First-principles data

orthorhombic beryllium metaphosphate (space group Fdd2) was studied in r2SCAN, where its electronic permittivity by r2SCAN equals 2.32.
As measured, RbBF4 (Pnma) has a formation enthalpy of -1880 kJ/mol (298.15 K, National Bureau of Standards critical evaluation of thermochemical measurements). tetragonal rubidium tetrafluoroborate (space group P4/nbm) was studied in r2SCAN, where its formation energy equals -3.22 eV/atom.
Within the learned potential PET-MAD (at r²SCAN's structures), hexagonal Pt3Y2Ge (space group P63/mmc) is found to have a formation energy by a learned potential of -1.109 eV per atom, a height by a learned potential above the mixture, or above the other try of 120 meV per atom and a pressure by a learned potential at DFT's cell of -0.1 GPa.
Within r²SCAN+rVV10, monoclinic BeHCl (space group P21/c) is found to have a calculated band gap of 6.07 eV.
monoclinic FeKSe2 (space group P21/c) was studied in r2SCAN, where its formation energy equals -0.90 eV/atom.
Within PBE, hexagonal ReZrSi (space group P-62m) is found to have a density of 10.45 g/cm³, a cohesive energy of 6.97 eV/atom and a states at Fermi level of 0.27 per eV per atom.
CsKAuSn (space group I-42m) was studied in r2SCAN, where its magnetic moment equals 0.00 μB/atom.
When Ge3N4 (phase not stated) is measured, the formation enthalpy is -65.3 kJ/mol (298 K). Within r2SCAN, gamma-Ge3N4 (space group Fd-3m) is found to have a formation energy of -0.06 eV/atom.
CoMnS2 (space group Pmc21) was studied in r²SCAN+rVV10, where its volume equals 19.3 Å³/atom.
Within r²SCAN linear response, orthorhombic CoLa2O4 is found to have a magnon bandwidth by linear response of 64 meV, a Curie-Weiss temperature by linear response of -246 K and a magnon speed by linear response of 27.5 km/s.
Within r²SCANh, tetragonal ZrBiLu2O4 (space group P4/mmm) is found to have a density of 9.44 g/cm³.
tetragonal CrPbF4 (space group P4/mbm) was studied in r²SCAN+U (remark: the magnetic order is undecided), where its magnetic moment equals 0.67 μB/atom.
Na3N (space group Fm-3m) was studied in r2SCAN, where its density equals 2.42 g/cm³ and its energy above competing phases equals 422 meV/atom.
Within DD-r²SCANH with spin-orbit coupling, rhombohedral Ta2PbCs2O7 (space group R-3m) is found to have an excess of the least direct gap over the band gap by DD-r2SCANH of 0.32 eV.
When NaGdF4 (alloy, P-6) is measured, the formation enthalpy is -2306 kJ/mol (298 K, oxide melt solution calorimetry). Within PBE, tetragonal sodium gadolinium fluoride (space group I41/amd) is found to have a formation energy of -3.63 eV/atom.
As measured, MgTe2O5 (Pbcn) has a volume of 14.44 Å³/atom (295 K, diffraction). MgTe2O5 (space group Pbcn) was studied in HSEsol, where its volume equals 14.2 Å³/atom.